Computed values

Ag2 Nb1 O6 Ta1 (R-3) by LDA → mean atomic volume 11.6 Å³ per atom
Cd1 F12 Pt2 Zn1 (P-1), (001) biaxial strain, ε = -3% by PBE → theoretical lowest direct band-gap energy E_dir 2.023 eV
B1 H4 Na1 (P4_2/nmc), initial space group P-421c by PBEsol (remark: without LO-TO splitting) → highest phonon wavenumber at q = 0 (without LO–TO splitting) 2409 cm^-1; vs observed: B1 H4 Na1 (Fm-3m): highest zone-centre phonon = 2340 cm⁻¹ (powder, 295 K, Raman)
Ba1 Cl1 Cs1 I2 (Pmmm) by PET-OMAD-S (machine-learned potential) → lowest optical phonon frequency at Γ (imaginary shown as negative) -49.11 cm^-1
Bi1 O3 Sc1 (R3c) by HSE03 → theoretical bandgap energy 4.06 eV
ordered W0.75Mo0.25S2, two-dimensional (2D) nanosheet by PBEsol → ionisation energy 5.80 eV
ordered Sn0.5Si0.5C (R3m) by RPBE+D3 (remark: without LO-TO splitting) → highest phonon wavenumber at q = 0 (without LO–TO splitting) 798 cm^-1
TiV2NbO8 (Immm) by RPBE (remark: doubtful: it includes the strain energy of another functional's geometry) → formation energy per atom -2.49 eV/atom